Task: estimate the LDA result for Tl3SeCl (C2/m, no. 12).
Answer: calculated lowest direct bandgap 0.942 eV

Q: What does TASK give for zinc-blende SiGe (F-43m) (+3.6% shear strain between [001] and [110])?
A: The calculated lowest direct bandgap is 2.212 eV.

Task: estimate the HSE06 result for chalcopyrite CdSnAs2.
Answer: calculated lowest direct bandgap 0.283 eV
When it is measured, the band gap is 0.26 eV (chalcopyrite, 298 K).

Q: What does HSE12s give for Cu2SiSe3 (Imm2) (on the lattice of Cu2SiS3)?
A: The calculated lowest direct bandgap is 0.798 eV.

Q: What does GW (G0W0 from HSE06) give for ordered CaSn0.5Ge0.5Se2 (P2/m, no. 10)?
A: The calculated lowest direct bandgap is 1.732 eV.

Task: estimate the mTASK result for ilmenite-type MgSnO3 (R-3, no. 148).
Answer: calculated lowest direct bandgap 5.106 eV

Q: What does M08-HX give for ordered In0.25Ga0.5Al0.25Sb (R3m, no. 160)?
A: The calculated lowest direct bandgap is 2.854 eV.

Q: What does WC give for ordered Hg0.5Mg0.5Se0.75Te0.25 (P-4m2, no. 115)?
A: The calculated lowest direct bandgap is 0.383 eV.

Q: What does DD-r²SCANH+SOC give for TaNbCo2Si2 (P-4m2) (+1.5% biaxial strain in the (001) plane) (remark: doubtful: the step to a band edge, which was taken from another method's bands, may not hold here)?
A: The calculated lowest direct bandgap is 1.701 eV.

Task: estimate the LDA result for BaTa2O6 (barium tantalum oxide) (C2/m, no. 12).
Answer: calculated lowest direct bandgap 4.053 eV
As measured, BaTa2O6 (tetragonal, P4/mbm) has a band gap of 3.8 eV.

Q: What does GW (G0W0 from r²SCAN) give for ordered Sc0.4In0.2Al0.4N (R3m, no. 160)?
A: The calculated lowest direct bandgap is 2.959 eV.

Task: estimate the TPSS result for half-Heusler TiPtGe (F-43m) (+3% biaxial strain in the (110) plane).
Answer: calculated lowest direct bandgap 1.381 eV

Q: What does HSE06 give for Sc3Tl2InTe6 (C2/m)?
A: The calculated lowest direct bandgap is 0.871 eV.

Q: What does DSH give for ordered AlP0.5As0.5 (Pmc2_1, no. 26) (+0.5% uniaxial strain along [100])?
A: The calculated lowest direct bandgap is 2.566 eV.

Task: estimate the AK13 result for InAl4P5 (Imm2).
Answer: calculated lowest direct bandgap 2.712 eV

Task: estimate the GAM result for YGe2TaO8 (I-4m2, no. 119).
Answer: calculated lowest direct bandgap 3.854 eV

Q: What does LDA give for tetragonal PtS (+2.25% shear strain between [001] and [100])?
A: The calculated lowest direct bandgap is 0.459 eV.
Measurements on unstrained PtS (P42/mmc) find a band gap of 1.4 eV (powder, diffuse reflectance).

Task: estimate the HSE06 result for TlScF6 (R-3) (at 5 GPa).
Answer: calculated lowest direct bandgap 6.379 eV

Q: What does DD-r²SCANH give for LaGaF6 (lanthanum gallium fluoride) (Fm-3m, no. 225)?
A: The calculated lowest direct bandgap is 12.64 eV.

Q: What does HSE06 give for PbGe3Si2N8 (R-3m, no. 166)?
A: The calculated lowest direct bandgap is 1.877 eV.

Q: What does HSE06 give for LuOF (Pnma, no. 62)?
A: The calculated lowest direct bandgap is 7.127 eV.

Q: What does HSE06+D3 give for GeCl3 (R-3, no. 148)?
A: The calculated lowest direct bandgap is 4.892 eV.

Q: What does PBEsol give for ordered Rb0.5K0.5AgSe (P4mm, no. 99)?
A: The calculated lowest direct bandgap is 0.381 eV.

Q: What does HSE06 give for bct Si (I4/mmm, no. 139)?
A: The calculated lowest direct bandgap is 0.954 eV.
Experimentally, Si (crystalline silicon, Fd-3m) has a smallest direct gap of 3.35 eV (E0' transition).

Task: estimate the GLLB-SC result for Pb3SeTe2 (Immm, no. 71) (+1% biaxial strain in the (001) plane).
Answer: calculated lowest direct bandgap 1.224 eV

Q: What does HSE06 give for Mg2Zn3O5 (I4/mmm)?
A: The calculated lowest direct bandgap is 4.511 eV.
As measured, Zn0.6Mg0.4O (alloy, wurtzite, P63mc) has an optical gap of 4.35 eV (film, 298 K, approximate, excitonic absorption edge, barrier layers, optical transmittance).

Q: What does r2SCAN give for antiperovskite Mg3NSb (on the lattice of Mg3NBi)?
A: The calculated lowest direct bandgap is 1.347 eV.
In the lab, Mg3NSb (Pm-3m) shows a smallest direct gap of 1.3 eV (film, 295 K, optical absorption onset).

Task: estimate the GFN1-xTB (tight binding) result for NaAg4Br5 (sodium silver bromide) (I4/mmm, no. 139) (+1.6% biaxial strain in the (001) plane, other dimensions held).
Answer: calculated lowest direct bandgap 2.437 eV

Q: What does HSE06 give for SrCa2Tl2As4 (strontium calcium thallium arsenide) (C2/m, no. 12)?
A: The calculated lowest direct bandgap is 0.608 eV.

Q: What does HSE06 give for Ge7STe6 (R-3m, no. 166)?
A: The calculated lowest direct bandgap is 0.428 eV.

Q: What does WC give for trigonal silver dicyanamide (AgC2N3)?
A: The calculated lowest direct bandgap is 3.232 eV.

Q: What does DD-RSH-CAM give for Li2O (lithium oxide) (Fm-3m, no. 225) (-1% uniaxial strain along [001]) (remark: doubtful: differences from other cells or methods may come from unequal k-meshes, smearings or other settings)?
A: The calculated lowest direct bandgap is 9.246 eV.